Cu3PS4 (#31), r2SCAN-optimized structure by hybrid DFT (HSE06) → calculated smallest direct band-gap energy E_g,dir 2.35 eV
kesterite-type Cu2ZnGeS4 by OFR2 → calculated smallest direct band-gap energy E_g,dir 0.76 eV [measured: band gap 1.85 eV (kesterite, direct)]
pyrite-type NiS2 (Pa-3) by HSEsol → calculated smallest direct band-gap energy E_g,dir 2.27 eV
AgVO2(IO3)2 (#56), r2SCAN-optimized structure by hybrid DFT (HSE06) → calculated smallest direct band-gap energy E_g,dir 2.72 eV
Ba5Nb4O15 (#164), r2SCAN-optimized structure by PBE0 → calculated smallest direct band-gap energy E_g,dir 4.93 eV [measured: smallest direct gap 3.9 eV (powder, diffuse reflectance)]
ZnSc2S4 (Fd-3m) by r²SCAN+rVV10 → calculated smallest direct band-gap energy E_g,dir 0.89 eV [measured: band gap 2.07 eV (powder, diffuse reflectance)]
α-quartz-type GaAsO4 (#152) by rVV10 → calculated smallest direct band-gap energy E_g,dir 2.88 eV
alpha-ZrW2O8 by HSEsol → calculated smallest direct band-gap energy E_g,dir 5.31 eV [measured: optical gap 4.0 eV (at an unstated temperature)]
ZnO, r2SCAN-optimized structure by hybrid DFT (HSE06) → calculated smallest direct band-gap energy E_g,dir 2.53 eV [measured: band gap 3.3 eV (298 K)]
columbite CaNb2O6 by vdW-DF2 → calculated smallest direct band-gap energy E_g,dir 3.67 eV
rhombohedral Bi2Te3 (#166) by HSE06, corrected for spin-orbit coupling → calculated smallest direct band-gap energy E_g,dir 0.09 eV [measured: smallest direct gap 0.18 eV]
CaZn2N2 (#164), r2SCAN-optimized structure by LC-ωPBE → calculated smallest direct band-gap energy E_g,dir 6.89 eV [measured: band gap 1.98 eV (trigonal, isostructural to CaMg2N2, ceramic, 10 K, photoluminescence)]
magnesite (MgCO3) (R-3c) by hybrid DFT (HSE06) → calculated smallest direct band-gap energy E_g,dir 7.77 eV
CsLaP4O12 (#4), r2SCAN-optimized structure by r²SCAN0 → calculated smallest direct band-gap energy E_g,dir 8.28 eV
TiBr2 (#164) by r²SCAN0 → calculated smallest direct band-gap energy E_g,dir 4.18 eV
CdCl2-type CoCl2 (R-3m) by DFT (r2SCAN) → calculated smallest direct band-gap energy E_g,dir 1.65 eV [measured: optical gap 3.35 eV (single crystal, charge-transfer absorption edge)]
orthorhombic As2O5 by BEEF-vdW → calculated smallest direct band-gap energy E_g,dir 1.56 eV
iridarsenite (IrAs2) by vdW-DF2 → calculated smallest direct band-gap energy E_g,dir 0.55 eV
BaDy2CuO5 (Pnma) by BLYP (remark: 4f levels left out) → calculated smallest direct band-gap energy E_g,dir 0.84 eV
Cs2ZnGe3Se8 (P212121) by r²SCAN+D3 → calculated smallest direct band-gap energy E_g,dir 1.75 eV [measured: band gap 2.31 eV (orthorhombic)]
B1 BaSe by revTPSS → calculated smallest direct band-gap energy E_g,dir 2.27 eV [measured: smallest direct gap 3.66 eV (NaCl type, single crystal, 2 K, direct gap at X point)]
xenotime-type LuPO4 by r²SCAN+D4 → calculated smallest direct band-gap energy E_g,dir 6.93 eV [measured: optical gap 8.6 eV (host exciton creation energy)]
cubic Si3N4, r2SCAN-optimized structure by G₀W₀@r²SCAN → calculated smallest direct band-gap energy E_g,dir 5.44 eV [measured: band gap 4.8 eV (c (cubic))]
rutile MgF2 (P42/mnm) by r²SCANh → calculated smallest direct band-gap energy E_g,dir 9.22 eV [measured: band gap 12.4 eV (reflectance)]
HgCl (I4/mmm), on the r2SCAN+rVV10 structure by PBE0 → calculated smallest direct band-gap energy E_g,dir 4.60 eV
Pb2MnO4 (P-421c), on the r2SCAN+U structure by r²SCANh → calculated smallest direct band-gap energy E_g,dir 2.61 eV
alpha′-NaV2O5 by r²SCANh → calculated smallest direct band-gap energy E_g,dir 1.45 eV [measured: optical gap 0.9 eV (single crystal, 300 K, ellipsometry)]
antifluorite K2Se (Fm-3m) by HSEsol → calculated smallest direct band-gap energy E_g,dir 3.13 eV
KAg2SbS3 (#2) by PBE0 → calculated smallest direct band-gap energy E_g,dir 3.40 eV
CdP4 (#14) by DFT (r2SCAN) → calculated smallest direct band-gap energy E_g,dir 0.81 eV [measured: band gap 0.91 eV]
bismuthinite (Bi2S3), at the r2SCAN+rVV10 geometry by evGW0 → calculated smallest direct band-gap energy E_g,dir 2.06 eV [measured: Bi2S3 (Pnma): smallest direct gap 1.7 eV (electrodeposited film)]
CsSmGeSe4 (#19) by r²SCAN0 (remark: 4f levels left out) → calculated smallest direct band-gap energy E_g,dir 3.63 eV [measured: band gap 2.2 eV (orthorhombic)]